First-principles data

B2 FeAl, external pressure of 7.5 GPa | PBE+D2 | net magnetic moment: 0.32 μB per atom
CrTiN2 [P4/mmm], +3.6% axial strain in the [001] direction | DFT-PBEsol | net magnetic moment: 0.60 μB per atom
NaPbFe2F9 [C2/c] | DFT-r2SCAN | net magnetic moment: 0.00 μB per atom
Eu2STe [P4/mmm], +2% axial strain in the [001] direction | DFT-HSE06 | net magnetic moment: 3.50 μB per atom
VS2 [Pnnm] | DFT-PBE | net magnetic moment: 0.05 μB per atom
CoZnO2 [Cm], biaxially strained by -3% in the (001) plane, cell otherwise fixed | DFT-PBEsol | net magnetic moment: 0.75 μB per atom
MnCoPt2 [Pmmm], -1.2% axial strain in the [100] direction | DFT-PBEsol | net magnetic moment: 0.00 μB per atom
AlCoPtNi [Pmmm] | DFT-PBE | net magnetic moment: 0.45 μB per atom
BaCr2Bi2O [P4/mmm] | DFT-PBEsol | net magnetic moment: 0.92 μB per atom
Hf2ZrVSe8 [P-3m1] | DFT-r2SCAN | net magnetic moment: 0.09 μB per atom
Fe2CoPt [Cmcm], under +3% shear between [010] and [100] | DFT (LDA) | net magnetic moment: 1.83 μB per atom
CrPdOSe [Pm], uniaxial [100] strain of +3%, laterally clamped | DFT (LDA) | net magnetic moment: 0.00 μB per atom
NaVO2 [R-3m] | DFT-PBEsol (remark: not the ground state) | net magnetic moment: 0.50 μB per atom
La2FeBiO6 [R-3] | DFT-PBE (remark: not the ground state) | net magnetic moment: 0.50 μB per atom
MgGd2PtO6 [P2_1/c] | PBE+U | net magnetic moment: 1.40 μB per atom
CoPd [P3m1], +2.4% axial strain in the [0001] direction | DFT-PBEsol | net magnetic moment: 1.09 μB per atom [experimental value: unstrained CoPd (alloy, Fm-3m): saturation moment per atom 1.165 μB (magnetic induction)]